vdW-DF gives Rh3Al (Pmmn, orthorhombic) an electronic density of states near the Fermi level (within about 0.2 eV) of 0.879 states/eV per atom.
r²SCAN predicts that Y2S2Se (Immm, orthorhombic) has a S-wave velocity of the polycrystalline material of 2.696 km/s and a Debye temperature from elastic constants of 296.0 K.
r²SCAN+rVV10 predicts that Sc3Ni4Zn2 (C2/m, monoclinic) has an electronic density of states near the Fermi level (within about 0.2 eV) of 0.531 states/eV per atom.
SevenNet-l3i5 (machine-learned potential) predicts that Cs2GeF6 (caesium hexafluorogermanate) (Fm-3m, cubic) has a cell volume per atom of 21.5 Å^3/atom. In experiments on it, the volume is 20.18 Å³/atom (diffraction).
HSE predicts that Mg3SSe2 (Immm, orthorhombic) has a computed band-gap energy of 2.89 eV.
SevenNet-l3i5 (machine-learned potential) predicts that SnS2 (stannic sulfide) (Fd-3m, cubic) has a B_0 of 36 GPa. Experiment gives SnS2 (berndtite, P-3m1) a bulk modulus of 29 GPa (single crystal, linear P-V fit to 5 GPa, static compression).
HSE gives Sc3Au2Al2Zn2 (Cm, monoclinic) a cell volume per atom of 18.2 Å^3/atom.
MACE-MPA-0 (machine-learned potential) predicts that TaRuCoNi (Pmmm, orthorhombic) (remark: without LO-TO splitting) has an ω_max(Γ) of 222 cm^-1.
DD-r²SCANH predicts that TlAsH4 (C2, monoclinic) has a computed direct gap E_g,dir of 2.630 eV.
r²SCAN+rVV10 predicts that FrRbMnF5 (Pmmm) has a magnetic moment of 0.00 Bohr magnetons per atom.
r²SCAN predicts that Ag2AuIn (P4/mmm, tetragonal) (on the lattice of Ni2AuIn) has an electronic density of states near the Fermi level (within about 0.2 eV) of 0.232 states/eV per atom, a Fermi velocity averaged over the Fermi surface of 13.71 10⁵ m/s, a Hill-averaged shear modulus G_H of 50.59 GPa, an E_VRH of 144.7 GPa, a C11 of 431.2 GPa and a C12 of 265.6 GPa.
r²SCAN predicts that Cs2PdZnBr6 (I4/mmm, tetragonal) has a reflectance at 589 nm of 15.37 %, a refractive index at 589 nm of 2.283, an extinction coefficient k at 589 nm of 0.109, a refractive index at 193 nm of 2.178 and an extinction coefficient k at 193 nm of 0.481.
r²SCAN predicts that SiTe2 (silicon ditelluride) (P21/c, monoclinic) has a directionally averaged hole effective mass (harmonic mean) of 0.441 mₑ.
r²SCAN gives IrTi7 (I4/mmm) a D_calc of 6.691 g/cm^3, a mean nearest-neighbour (NN) spacing of 2.723 Å, an a of 4.504 Å, a c-axis length of 12.90 Å and a minimum nearest-neighbour distance for Ir of 2.699 Å.
LDA gives CaMgCo4 (F-43m) (+1.5% uniaxial strain along [001]) a cell volume per atom of 13.4 Å^3/atom.
SCAN+rVV10 predicts that Li3Ge (Fm-3m) has an E_form of -0.36 eV/atom.